When BaLa₂ZnO₅ [I4/mcm] is calculated with r²SCAN+D4, the volume is 15.2 A^3/atom. As measured, BaLa2ZnO5 (I4/mcm) has a volume of 15.38 Å³/atom (diffraction).
We ran MS2 on NaSmP₂S₆ [P2₁/c] and found that its volume is 22.2 A^3/atom. Experimentally, it has a volume of 21.80 Å³/atom (diffraction).